hybrid DFT (HSE06) gives Cd₂Pb₃S₅ in I4/mmm (+1.5% isotropic strain within the (100) plane) a length of lattice vector c of 28.75 angstrom, a theoretical density of 6.764 g/cm3, an average nearest-neighbor distance of 2.732 angstrom, a shortest Cd–neighbor distance in the first coordination shell of 2.596 angstrom, a distance from cadmium to the furthest atom in its first coordination sphere of 2.933 angstrom and a lattice strain Δd/d_0 of the (100) planes of -1.198 %.
DFT (r2SCAN) gives F₆LiNa₂ in P321 (remark: doubtful: two programs disagree under PBEsol) a length of lattice vector c of 3.339 angstrom.
DFT (r2SCAN) gives CaPPd in P6₃/mmc (+2% isotropic strain within the (101̄0) plane) a length of lattice vector c of 8.551 angstrom, a theoretical density of 4.795 g/cm3, an average nearest-neighbor distance of 2.605 angstrom, a shortest Ca–neighbor distance in the first coordination shell of 3.133 angstrom, a distance from calcium to the furthest atom in its first coordination sphere of 3.202 angstrom and a lattice strain Δd/d_0 of the (101̄0) planes of -1.327 %.
hybrid DFT (HSE06) gives chalcopyrite AlCuSe₂ (-1.5% isotropic strain within the (100) plane) a length of lattice vector c of 10.87 angstrom, a theoretical density of 4.780 g/cm3, an average nearest-neighbor distance of 2.401 angstrom, a shortest Al–neighbor distance in the first coordination shell of 2.389 angstrom, a distance from aluminum to the furthest atom in its first coordination sphere of 2.391 angstrom and a lattice strain Δd/d_0 of the (100) planes of 1.727 %. Measurements on unstrained AlCuSe2 (chalcopyrite, I-42d) find a = 5.6, c = 10.91 Å and a density of 4.7 g/cm³.
r2SCAN+D3(BJ) predicts that C₁₀H₁₂N₂ in P1̄ has a length of lattice vector c of 9.891 angstrom, a theoretical density of 1.298 g/cm3 and an average nearest-neighbor distance of 1.128 angstrom. In experiments on it, a = 5.55, b = 7.926, c = 9.992 Å (100 K, X-ray diffraction, on the paper's own axes).
DFT (r2SCAN) predicts that CNb₂ in P3̄m1 (+1.5% isotropic strain within the (101̄0) plane) has a length of lattice vector c of 5.055 angstrom, a theoretical density of 7.621 g/cm3, an average nearest-neighbor distance of 2.187 angstrom, a shortest C–neighbor distance in the first coordination shell of 2.187 angstrom, a distance from carbon to the furthest atom in its first coordination sphere of 2.216 angstrom and a lattice strain Δd/d_0 of the (101̄0) planes of -1.174 %. As measured, unstrained CNb2 (Mo2C type, P-3m1) has a = 3.122, c = 4.964 Å and a density of 7.85 g/cm³ (x-ray).
DFT-PBEsol predicts that BaBi₄CaCd₂ in Imma (remark: doubtful) has a length of lattice vector c of 22.13 angstrom.
DFT (r2SCAN) gives Hf2Si in I4/mcm (+1.5% uniaxial strain along [100]) a length of lattice vector c of 5.149 angstrom, a theoretical density of 11.45 g/cm3, an average nearest-neighbor distance of 2.720 angstrom, a shortest Si–neighbor distance in the first coordination shell of 2.575 angstrom, a distance from silicon to the furthest atom in its first coordination sphere of 2.806 angstrom and a ⟨ε_⊥⟩ of -0.351 %. Measurements on unstrained Hf2Si (C16, I4/mcm) find a density of 11.7 g/cm³ (X-ray density). Measurements on unstrained Hf2Si (I4/mcm) find c = 5.21 Å (powder).
DFT (r2SCAN) gives chalcopyrite As₂CdSn (under uniaxial strain of +2% in the [100] direction) a length of lattice vector c of 11.94 angstrom, a theoretical density of 5.539 g/cm3, an average nearest-neighbor distance of 2.638 angstrom, a shortest Cd–neighbor distance in the first coordination shell of 2.667 angstrom, a distance from cadmium to the furthest atom in its first coordination sphere of 2.667 angstrom and a ⟨ε_⊥⟩ of -0.708 %. Experimentally, unstrained As2CdSn (chalcopyrite, I-42d) has a = 6.093, c = 11.936 Å (300 K) and a density of 5.716 g/cm³ (298 K, X-ray).
DFT-PBEsol predicts that ClCsS₃ in R3m (remark: doubtful) has a length of lattice vector c of 14.16 angstrom.
hybrid DFT (HSE06) predicts that SiGe in P-6m2 (+1.5% biaxial strain in the (10-10) plane) has a length of lattice vector c of 13.03 angstrom, a theoretical density of 3.834 g/cm3, an average nearest-neighbor distance of 2.400 angstrom, a shortest Ge–neighbor distance in the first coordination shell of 2.402 angstrom, a distance from germanium to the furthest atom in its first coordination sphere of 2.506 angstrom and a lattice strain Δd/d_0 of the (101̄0) planes of -0.620 %.
DFT (r2SCAN) predicts that wurtzite AsIn in P6₃mc (+0.8% isotropic strain within the (101̄0) plane) has a length of lattice vector c of 7.140 angstrom, a theoretical density of 5.471 g/cm3, an average nearest-neighbor distance of 2.646 angstrom, a shortest As–neighbor distance in the first coordination shell of 2.646 angstrom, a distance from arsenic to the furthest atom in its first coordination sphere of 2.666 angstrom and a lattice strain Δd/d_0 of the (101̄0) planes of -0.568 %. Measurements on AsIn (P63mc) find a = 4.274, c = 7.025 Å (nanostructure, X-ray diffraction). Measurements on unstrained AsIn (cubic, F-43m) find a density of 5.67 g/cm³ (298 K).